DFT results

Q: What does HSEsol give for phosphorus substituting for oxygen (PO) (4-fold site) in Zr2TiHfO8 [#42] (1 of 16 replaced)?
A: The computed largest gap near EF is 1.251 eV, the computed gap between the highest occupied and lowest unoccupied levels is 0.873 eV, the total spin moment ms of the cell is 1 μ_B and the largest local spin magnetic moment μ_spin is 0.321 μ_B.

Q: What does HSE06@PBE give for MoW2S4Se2 [#8]?
A: The computed largest gap near EF is 1.277 eV and the computed gap between the highest occupied and lowest unoccupied levels is 1.277 eV.

Task: estimate the HSE06@PBE result for neutral antisite selenium on the gallium sublattice (SeGa) in GaInSe2 [#187] (32-atom host supercell) (remark: doubtful).
Answer: computed largest gap near EF 0.691 eV

Task: estimate the GFN1-xTB (tight binding) result for a neutral vacancy on the sulfur sublattice (VS) (site 3 of 4) in MoW3S8 [#25] (24-atom host supercell) (remark: doubtful: it relaxed to a cell whose proportions differ from the given one's by over 8%).
Answer: computed largest gap near EF 0.248 eV and computed gap between the highest occupied and lowest unoccupied levels 0.248 eV
In experiments on Mo0.25W0.75S2 (alloy, P63/mmc), the optical gap is 1.9 eV (1 layer, reflectance contrast at room temperature).

Task: estimate the HSE06@PBE result for a neutral Sn-on-Ge antisite in SnGeS4 [P3m1] (24-atom cell).
Answer: computed largest gap near EF 1.514 eV and computed gap between the highest occupied and lowest unoccupied levels 1.514 eV

Q: What does DFT-PBE give for mercury substituting for indium (HgIn) (site 1 of 2) in AlGaInN3 [#156] (1 of 6 replaced)?
A: The computed largest gap near EF is 0.567 eV and the computed gap between the highest occupied and lowest unoccupied levels is 0.000 eV.

Task: estimate the HSE06@PBE result for a neutral vacancy on the oxygen sublattice (VO) (site 5 of 6) in Mg4GeSiO8 [#46] (28-atom host supercell).
Answer: computed largest gap near EF 3.196 eV and computed gap between the highest occupied and lowest unoccupied levels 1.648 eV

Q: What does DFT-PBE give for neutral antisite cesium on the potassium sublattice (CsK) (next to 2 Br and 4 I) in RbK2CsI2Br2 [#119] (32-atom host supercell)?
A: The computed largest gap near EF is 3.821 eV and the computed gap between the highest occupied and lowest unoccupied levels is 3.821 eV.

Task: estimate the vdW-DF-cx result for beta-Si3N4.
Answer: computed largest gap near EF 4.141 eV and computed gap between the highest occupied and lowest unoccupied levels 4.141 eV
Measurements on Si3N4 (amorphous) find a band gap of 5.0 eV (stoichiometric).

Q: What does HSE06@PBE give for a neutral vacancy on the lutetium sublattice (VLu) (site 2 of 2) in NbTaLu2O8 [#3] (24-atom host supercell)?
A: The computed largest gap near EF is 3.280 eV, the computed gap between the highest occupied and lowest unoccupied levels is 1.430 eV, the total spin moment ms of the cell is 3 μ_B and the largest local spin magnetic moment μ_spin is 0.310 μ_B.

Task: estimate the PW91 result for ZnMgO2 [#166].
Answer: computed largest gap near EF 2.692 eV and computed gap between the highest occupied and lowest unoccupied levels 2.692 eV
Experimentally, Mg0.5Zn0.5O (alloy) has a band gap of 4.5 eV (film, metastable solid solution).

Task: estimate the PBE+D3 result for NaH [I4/mmm] (under +0.5% of biaxial strain in the (001) plane).
Answer: computed largest gap near EF 3.791 eV and computed gap between the highest occupied and lowest unoccupied levels 3.791 eV

Q: What does DFT-PBE give for GaInP2 [#31]?
A: The computed largest gap near EF is 1.012 eV and the computed gap between the highest occupied and lowest unoccupied levels is 1.012 eV.
Experimentally, GaInP2 (phase not stated) has a band gap of 1.83 eV (p-type layer in tandem cell).

Task: estimate the HSE06@PBE result for the neutral strontium self-interstitial (Sr_i) in SrBr2 [#62] (24-atom host supercell).
Answer: computed largest gap near EF 3.707 eV and computed gap between the highest occupied and lowest unoccupied levels 1.171 eV

Task: estimate the mBJ result for TiLaNO2 [#24].
Answer: computed largest gap near EF 2.006 eV and computed gap between the highest occupied and lowest unoccupied levels 2.006 eV

Task: estimate the HSE06@PBE result for tungsten substituting for molybdenum (WMo) (site 2 of 2) in β′-MoO3 (1 of 8 replaced).
Answer: computed largest gap near EF 2.947 eV and computed gap between the highest occupied and lowest unoccupied levels 2.947 eV
Experiment gives undoped MoO3 (orthorhombic alpha-MoO3, Pnma) a band gap of 3.2 eV.